Calculated properties

rev-vdW-DF2 run on monoclinic TiSnSe4 (P2/m) finished: density of states within about 0.4 eV of the Fermi level = 0.368 states/eV per atom
r2SCAN+SOC run on trigonal ordered ZrS0.5SeTe0.5 (P3m1), bismuth dopant on a selenium site (site 4 of 4), 1 of 12 replaced (remark: doubtful) finished: density of states within about 0.4 eV of the Fermi level = 0.338 states/eV per atom
PET-OMat-S (machine-learned potential) run on tetragonal ZrC (I4/mmm) finished: volume = 13.1 Å³ per atom [experiment: ZrC (Fm-3m): volume = 12.98 Å³/atom (298 K, diffraction)]
r2SCAN run on CuPt-ordered InGaP2 (R3m), (11-20) surface, 10.0 Å film finished: mean distance to the nearest neighbour = 2.391 Å, distance between the film's outermost nuclei = 8.712 Å, shortest distance between two atoms = 2.319 Å
PBEsol run on CaMg2, slab cut parallel to the (10-10) plane, roughly 11 angstroms thick finished: lattice constant a = 6.229 Å, lattice constant b = 9.863 Å, mean distance to the nearest neighbour = 3.206 Å, height between the outermost atoms = 9.076 Å
LAK run on LiNbO3-type TiMnO3 finished: largest spin moment on one atom = 4.385 μB [experiment: ordered moment = 3.9 μB (for Mn, at 2 K, by neutron diffraction)]
optB88-vdW run on trigonal PbBr2 (P3m1), neutral bromine vacancy (site 2 of 6), 36-atom simulation cell finished: net spin moment of the cell = 0.985 μB, largest spin moment on one atom = 0.154 μB
r2SCAN+rVV10 run on monoclinic CrBr2 (C2/m), two-dimensional crystal, N = 4 layers (remark: not the ground state) finished: electron affinity = 4.45 eV
rSCAN run on (11-20) rhombohedral ordered Sc0.5Al0.5N surface (R3m), film 9.8 angstroms in thickness finished: electron affinity = 2.09 eV
PBE run on trigonal Be2YNbSi2 (P-3m1) finished: density of states within about 0.2 eV of the Fermi level = 0.211 states/eV per atom, shear modulus (Hill average) = 102.2 GPa, Young's modulus (Hill average) = 241.2 GPa, elastic constant C11 = 268.5 GPa, elastic constant C12 = 66.01 GPa, elastic constant C13 = 66.68 GPa
PBE run on WMoS2Se2 (Pm), sheet, 2 layers finished: ionization potential = 5.19 eV
revPBE run on LaB5P (P4mm), (110) surface, 5.9 Å film finished: calculated band gap = 0.00 eV
MACE-MPA-0 (machine-learned potential) run on NbRuCuAl (Pmmm), neutral Ru vacancy, 32-atom cell, from the pure elements (remark: doubtful: it relaxed to a cell whose proportions differ from the given one's by over 8%) finished: defect formation energy = 1.39 eV
PBEsol run on cubic Cu (Fm-3m), neutral lattice vacancy, 27-atom simulation cell finished: density of states within about 0.4 eV of the Fermi level = 0.271 states/eV per atom
PBE run on tetragonal YLuV2O8 (I-4m2) finished: energy of formation = -3.07 eV per atom
PBE run on (010) orthorhombic PtPdSi2 surface (Pmc21), film 6.1 angstroms in thickness finished: surface energy = 1.84 J/m²